Relaxed structures from a DFT study of N on O's site in HfO2 (P21/c); threefold O site, N relaxed off the site, like an interstitial beside a vacancy

They can include metastable forms, forms that only their symmetry keeps from distorting, and reference structures, such as a clean host or a free molecule. Many lattices were held, and may come from another functional.

A supercell with the defect (24 Hf, 1 N and 47 O atoms, charge +4, net moment 1 μB), relaxed in r2SCAN:
72
Lattice="5.95 -5.1583 -5.2013 5.95 5.1583 -5.2013 9.3195 0 5.1823" pbc="T T T"
Hf 12.635 0.034 -8.912
O 11.285 1.247 -7.797
O 11.73 -1.342 -7.706
O 8.41 0.81 -6.931
Hf 10.076 -0.288 -6.67
Hf 15.396 -0.224 -6.696
Hf 7.274 2.359 -6.269
Hf 12.022 2.431 -6.199
O 14.064 -1.63 -6.082
O 8.988 3.433 -5.975
O 8.941 -1.858 -5.898
O 15.932 1.238 -5.308
O 10.665 1.261 -5.242
O 6.244 -1.28 -5.09
O 11.318 -1.225 -5.131
O 16.411 -1.246 -5.119
O 6.159 3.885 -5.123
O 13.13 1.673 -4.623
O 7.898 1.849 -4.269
Hf 14.801 -2.342 -4.175
Hf 9.882 -2.291 -4.08
Hf 14.853 2.694 -4.102
Hf 9.618 2.845 -4.065
Hf 6.859 0.182 -3.688
Hf 11.966 0.241 -3.704
Hf 17.066 0.203 -3.693
O 8.7 -0.686 -3.538
O 7.933 -3.23 -3.387
O 18.725 -0.93 -3.355
O 13.652 -0.838 -3.441
O 8.517 4.494 -3.361
O 10.456 -3.799 -2.695
O 5.276 1.317 -2.693
O 15.478 1.321 -2.733
O 10.369 1.364 -2.688
O 15.931 -1.313 -2.554
O 5.715 -1.331 -2.498
O 10.944 -1.299 -2.516
O 10.847 3.851 -2.503
N 8.038 -3.375 -2.05
O 12.715 0.931 -1.879
O 12.729 -4.287 -1.827
O 7.537 0.7 -1.703
O 2.401 0.851 -1.732
Hf 9.372 -0.111 -1.62
Hf 14.374 -0.19 -1.546
Hf 4.132 -0.147 -1.535
O 8.246 -2.191 -1.375
Hf 16.507 -2.716 -1.231
Hf 11.56 -2.793 -1.087
Hf 6.431 2.331 -1.106
Hf 11.524 2.374 -1.084
O 13.235 -1.688 -0.786
O 13.21 3.461 -0.818
O 15.208 -3.902 -0.076
O 15.029 1.226 -0.128
O 4.819 1.279 -0.089
O 9.936 1.271 -0.142
O 10.263 -1.265 0.037
O 5.303 -1.224 0.117
O 12.303 -3.474 0.794
O 12.227 1.672 0.786
O 7.145 1.755 0.77
Hf 13.964 -2.336 1.08
Hf 13.922 2.717 1.051
Hf 6.026 0.242 1.497
Hf 11.014 0.188 1.485
O 7.704 -0.92 1.683
O 12.737 -0.869 1.781
O 9.466 1.339 2.438
O 9.997 -1.357 2.682
Hf 8.447 -0.234 3.628

A supercell with the defect (48 Hf, 1 N and 95 O atoms, charge +4, net moment 1 μB), relaxed in r2SCAN:
144
Lattice="-4.2297 10.3166 -5.1886 -4.2297 -10.3166 -5.1886 -6.8102 0 10.3962" pbc="T T T"
Hf -7.699 0.02 -8.893
O -9.034 1.26 -7.793
O -8.623 -1.336 -7.681
N -6.362 1.752 -7.235
O -6.859 -4.289 -6.982
Hf -10.273 -0.254 -6.687
O -6.173 2.933 -6.556
Hf -8.004 -2.794 -6.245
Hf -8.321 2.413 -6.165
O -6.324 -1.581 -5.996
O -4.488 -3.909 -5.296
O -4.473 1.212 -5.28
O -4.457 6.412 -5.315
O -9.677 1.227 -5.241
O -9.082 -1.248 -5.08
O -7.246 1.651 -4.57
O -7.249 -3.427 -4.397
O -7.306 6.878 -4.367
Hf -5.535 -7.501 -4.105
Hf -10.644 -2.351 -4.088
Hf -5.542 -2.356 -4.1
Hf -5.521 2.695 -4.056
Hf -5.608 7.891 -4.134
Hf -3.322 -4.956 -3.678
Hf -8.444 -4.933 -3.684
Hf -3.315 0.2 -3.653
Hf -3.373 5.373 -3.69
Hf -8.44 0.186 -3.646
Hf -8.453 5.362 -3.642
O -6.731 4.229 -3.51
O -6.711 -5.999 -3.423
O -6.721 -0.869 -3.378
O -11.811 -0.833 -3.373
O -10.002 -3.811 -2.694
O -4.889 -3.82 -2.694
O -9.998 1.333 -2.669
O -4.89 1.328 -2.684
O -4.929 6.48 -2.715
O -4.454 -6.498 -2.476
O -9.504 -1.304 -2.469
O -4.407 -1.324 -2.489
O -9.536 3.83 -2.466
O -4.409 3.814 -2.502
O -7.715 -4.274 -1.792
O -2.588 0.846 -1.761
O -7.651 0.907 -1.832
O -7.694 5.991 -1.795
O -2.653 -4.478 -1.686
O -12.834 0.868 -1.675
Hf -6.035 -5.329 -1.525
Hf -11.083 -0.176 -1.485
Hf -5.971 -0.23 -1.497
Hf -5.967 4.939 -1.527
Hf -8.875 -2.762 -1.06
Hf -3.792 -2.814 -1.082
Hf -8.837 2.37 -1.085
Hf -3.748 2.37 -1.055
Hf -8.877 7.508 -1.078
O -2.043 -1.79 -0.869
O -7.133 -6.888 -0.788
O -7.157 -1.7 -0.782
O -7.123 3.436 -0.825
O -2.001 3.419 -0.804
O -7.151 8.561 -0.809
O -12.255 -1.677 -0.75
O -12.264 3.335 -0.691
O -10.458 -3.861 -0.086
O -5.357 -3.93 -0.09
O -5.3 1.243 -0.096
O -10.442 1.289 -0.069
O -10.434 6.408 -0.078
O -5.335 6.401 -0.111
O -9.937 -6.374 0.103
O -4.876 -6.425 0.138
O -4.827 -1.274 0.104
O -9.944 -1.22 0.133
O -9.894 3.934 0.114
O -4.819 3.905 0.098
O -8.132 -3.434 0.83
O -8.109 1.727 0.804
O -2.973 1.702 0.823
O -8.124 6.904 0.818
O -8.183 -8.572 0.865
O -13.248 -3.379 0.865
Hf -6.403 -2.373 1.096
Hf -11.509 -2.35 1.097
Hf -6.385 2.797 1.08
Hf -11.332 2.868 1.125
Hf -6.497 -7.524 1.154
Hf -9.313 -4.911 1.517
Hf -9.24 0.222 1.522
Hf -4.202 0.207 1.513
Hf -9.231 5.399 1.522
O -12.541 4.441 1.697
O -7.554 -0.858 1.804
O -2.451 -0.851 1.77
O -13.272 1.899 1.822
O -7.543 4.316 1.782
O -7.637 -6.033 1.86
O -12.698 -0.718 1.866
O -5.801 -3.853 2.521
O -10.867 -3.813 2.502
O -10.78 1.343 2.514
O -5.758 1.33 2.491
O -10.847 6.49 2.519
O -10.406 -6.463 2.673
O -10.365 -1.336 2.729
O -5.25 -1.342 2.702
O -10.298 3.842 2.705
O -5.255 3.836 2.702
O -10.359 8.983 2.72
O -8.544 0.839 3.445
O -3.472 0.854 3.419
O -8.542 6.033 3.422
O -8.596 -4.354 3.47
Hf -11.857 5.04 3.594
Hf -6.865 -5.378 3.717
Hf -11.959 -5.329 3.675
Hf -11.776 -0.257 3.727
Hf -6.815 -0.217 3.689
Hf -6.813 4.963 3.678
Hf -9.784 -7.857 3.994
Hf -9.7 -2.816 4.149
Hf -9.688 2.359 4.129
Hf -4.646 2.373 4.116
Hf -9.691 7.529 4.127
O -7.987 -1.747 4.388
O -8.015 3.458 4.379
O -6.212 1.263 5.091
O -11.07 -9.048 5.159
O -10.743 -6.418 5.317
O -10.766 -1.265 5.313
O -5.692 -1.242 5.306
O -10.995 3.889 5.251
O -10.845 9.048 5.289
O -9.025 1.767 6.033
O -9.022 -3.381 6.082
Hf -7.259 -2.361 6.27
Hf -7.288 2.812 6.25
Hf -5.084 0.202 6.728
O -8.395 -0.817 6.975
O -8.466 4.328 6.964
O -6.656 1.347 7.682
Hf -7.699 -0.224 8.857

A supercell with the defect (24 Hf, 1 N and 47 O atoms, charge +4, net moment 1 μB), relaxed in HSE06:
72
Lattice="5.9533 -5.1465 -5.1997 5.9533 5.1465 -5.1997 9.3196 0 5.1751" pbc="T T T"
Hf 12.637 0.03 -8.906
O 11.295 1.241 -7.793
O 11.723 -1.339 -7.703
O 8.422 0.82 -6.94
Hf 10.077 -0.289 -6.669
Hf 15.395 -0.225 -6.692
Hf 7.278 2.354 -6.262
Hf 12.024 2.424 -6.197
O 14.06 -1.619 -6.068
O 8.98 3.441 -5.959
O 8.937 -1.849 -5.886
O 15.94 1.237 -5.306
O 10.672 1.26 -5.241
O 6.235 -1.277 -5.089
O 11.314 -1.222 -5.128
O 16.406 -1.244 -5.118
O 6.151 3.874 -5.117
O 13.134 1.667 -4.629
O 7.907 1.836 -4.28
Hf 14.8 -2.337 -4.177
Hf 9.883 -2.284 -4.078
Hf 14.853 2.686 -4.096
Hf 9.621 2.84 -4.066
Hf 6.861 0.183 -3.685
Hf 11.969 0.243 -3.702
Hf 17.071 0.201 -3.692
O 8.699 -0.688 -3.53
O 7.943 -3.235 -3.373
O 13.646 -0.845 -3.43
O 18.717 -0.943 -3.345
O 8.509 4.472 -3.346
O 10.462 -3.791 -2.693
O 5.283 1.311 -2.693
O 15.488 1.317 -2.734
O 10.378 1.36 -2.688
O 15.924 -1.308 -2.555
O 5.705 -1.329 -2.496
O 10.94 -1.293 -2.515
O 10.839 3.844 -2.501
N 8.041 -3.368 -2.051
O 12.725 0.944 -1.894
O 12.736 -4.266 -1.839
O 7.543 0.707 -1.715
O 2.407 0.862 -1.746
Hf 9.375 -0.107 -1.626
Hf 14.372 -0.189 -1.549
Hf 4.13 -0.147 -1.538
O 8.235 -2.202 -1.388
Hf 16.509 -2.708 -1.237
Hf 11.559 -2.787 -1.086
Hf 6.429 2.324 -1.103
Hf 11.525 2.37 -1.083
O 13.224 -1.672 -0.776
O 13.202 3.465 -0.807
O 15.222 -3.894 -0.08
O 15.036 1.226 -0.133
O 4.823 1.277 -0.089
O 9.943 1.27 -0.145
O 10.246 -1.262 0.036
O 5.297 -1.224 0.116
O 12.311 -3.479 0.777
O 7.149 1.74 0.759
O 12.236 1.654 0.768
Hf 13.92 2.709 1.044
Hf 13.96 -2.329 1.072
Hf 6.023 0.242 1.499
Hf 11.014 0.188 1.484
O 7.696 -0.926 1.694
O 12.727 -0.88 1.789
O 9.471 1.335 2.433
O 9.987 -1.353 2.681
Hf 8.441 -0.234 3.622

A supercell with the defect (24 Hf, 1 N and 47 O atoms, charge +4, net moment 1 μB), relaxed in PBEsol:
72
Lattice="5.9388 -5.1564 -5.1834 5.9388 5.1564 -5.1834 9.2859 0 5.1461" pbc="T T T"
Hf 12.602 0.039 -8.88
O 11.25 1.248 -7.773
O 11.7 -1.344 -7.685
O 8.38 0.795 -6.894
Hf 15.355 -0.222 -6.682
Hf 10.054 -0.292 -6.65
Hf 7.251 2.351 -6.246
Hf 11.991 2.423 -6.181
O 14.029 -1.637 -6.079
O 8.975 3.411 -5.972
O 8.924 -1.866 -5.891
O 15.881 1.238 -5.291
O 10.634 1.253 -5.224
O 6.235 -1.28 -5.08
O 11.296 -1.226 -5.122
O 16.372 -1.242 -5.118
O 6.15 3.886 -5.111
O 13.089 1.686 -4.597
Hf 14.766 -2.335 -4.174
O 7.872 1.856 -4.247
Hf 9.86 -2.29 -4.072
Hf 14.816 2.703 -4.099
Hf 9.595 2.849 -4.055
Hf 6.833 0.186 -3.677
Hf 11.927 0.245 -3.697
Hf 17.01 0.21 -3.692
O 13.621 -0.824 -3.451
O 8.675 -0.686 -3.538
O 7.913 -3.229 -3.371
O 18.68 -0.91 -3.378
O 8.497 4.5 -3.365
O 10.415 -3.797 -2.686
O 5.258 1.316 -2.678
O 15.425 1.323 -2.727
O 10.336 1.365 -2.685
O 15.889 -1.316 -2.568
O 5.71 -1.332 -2.495
O 10.918 -1.301 -2.518
O 10.818 3.85 -2.507
N 7.999 -3.367 -2.036
O 12.665 0.908 -1.862
O 12.68 -4.301 -1.817
O 7.51 0.689 -1.694
O 2.384 0.833 -1.712
Hf 14.336 -0.199 -1.553
Hf 9.346 -0.117 -1.623
Hf 4.125 -0.155 -1.53
O 8.239 -2.191 -1.363
Hf 16.452 -2.723 -1.245
Hf 11.518 -2.795 -1.09
Hf 6.407 2.324 -1.106
Hf 11.483 2.37 -1.089
O 13.205 -1.709 -0.812
O 13.18 3.441 -0.842
O 15.151 -3.9 -0.089
O 14.977 1.222 -0.134
O 4.8 1.277 -0.088
O 9.899 1.268 -0.147
O 10.24 -1.262 0.021
O 5.282 -1.218 0.109
O 12.251 -3.454 0.793
O 12.177 1.693 0.788
O 7.117 1.764 0.771
Hf 13.882 2.723 1.031
Hf 13.924 -2.335 1.059
Hf 5.998 0.246 1.486
Hf 10.975 0.194 1.468
O 7.682 -0.906 1.662
O 12.707 -0.852 1.744
O 9.426 1.339 2.42
O 9.968 -1.359 2.652
Hf 8.419 -0.238 3.6
